compound; symmetry; system; method; remark; result; experimental value
CaAsS3; R-3; -; HSE06+D3(BJ); -; calculated smallest direct gap 3.190 eV; -
InAl5Sb6; Pm; -0.5% biaxial strain in the (001) plane; HSE06@PBE; -; calculated smallest direct gap 1.767 eV; -
LiCd2InSe4; I-42m; -; HSE06 hybrid DFT; -; calculated smallest direct gap 2.098 eV; -
NaCaP; F-43m; -; r²SCAN50; -; "calculated smallest direct gap 4.944 eV; median energy of the optical transitions 7.270 eV"; -
SnS2; Fd-3m; +3.6% shear strain between [001] and [110]; PBEsol+D3; -; calculated smallest direct gap 1.123 eV; unstrained SnS2 (CdI2 type, P-3m1): smallest direct gap 2.88 eV (single crystal, forbidden direct transitions, optical absorption)
NaInO2; R-3m; -; r²SCAN0; -; calculated smallest direct gap 4.798 eV; band gap 3.9 eV (rhombohedral delafossite, powder, diffuse reflectance spectroscopy)
Ti4Te3SeH4I4; R3m; on the lattice of Hf4Te3SeH4I4; r²SCAN+rVV10; -; calculated smallest direct gap 1.257 eV; -
CaLu2O4; Fd-3m; -; CAM-B3LYP; -; "calculated smallest direct gap 8.564 eV; shear modulus (Hill average) 55.99 GPa; Young's modulus (Hill average) 146.8 GPa; elastic constant C11 181.3 GPa; elastic constant C12 103.5 GPa; elastic constant C44 71.49 GPa"; -
CaZnCdWO6; R3; -; HSE06 hybrid DFT; -; "calculated smallest direct gap 4.547 eV; median energy of the optical transitions 9.313 eV"; -
ordered Ga0.5Al0.5P0.75Sb0.25; Cm; -; r²SCANh; -; calculated smallest direct gap 1.636 eV; -
Ca2GaSe4; P21/c; on the lattice of Ba2GaSe4; HSE06 hybrid DFT; -; calculated smallest direct gap 2.438 eV; -
ZrSe3; Cmcm; -1% biaxial strain in the (010) plane; HSE06+D3(BJ); -; calculated smallest direct gap 1.240 eV; -
ordered Cd0.4Zn0.6S0.4Se0.6; Imm2; -; HSE06 hybrid DFT; -; calculated smallest direct gap 1.969 eV; -
KAg2PCl6; R3; +3% biaxial strain in the (0001) plane; r²SCAN50; -; calculated smallest direct gap 6.839 eV; -
ordered In0.625Ga0.375Te0.5Se0.5; P3m1; -; HSE06+D3; doubtful: the cell may not be fully relaxed; calculated smallest direct gap 0.694 eV; -
C20H17N3O3; P1; at 0.5 GPa; HSE06+D3(BJ); -; calculated smallest direct gap 4.103 eV; -
MgLa2ZrO6; R-3; +1% biaxial strain in the (0001) plane; M06-HF; -; "calculated smallest direct gap 13.12 eV; median energy of the optical transitions 17.84 eV"; -
LaAlSiO; P63mc; at 2.5 GPa; r²SCAN0; -; calculated smallest direct gap 2.387 eV; -
ZrGeO4; I41/amd; -; DD-r²SCANH; -; calculated smallest direct gap 7.108 eV; -
PtZrTiSe6; Cm; -; HSE06 hybrid DFT; -; calculated smallest direct gap 1.055 eV; -
Sr3VN3; Cmcm; -; DFT (PBEsol); -; calculated smallest direct gap 1.021 eV; -
half-Heusler TiPtGe; -; +0.75% uniaxial strain along [110]; TASK; -; calculated smallest direct gap 2.093 eV; -
InGaAl4Sb4P2; Cm; on the lattice of InGaAl4Sb4As2; EV93; -; calculated smallest direct gap 0.422 eV; -
Cu3VSSe3; R3m; -; MS2; -; calculated smallest direct gap 1.419 eV; -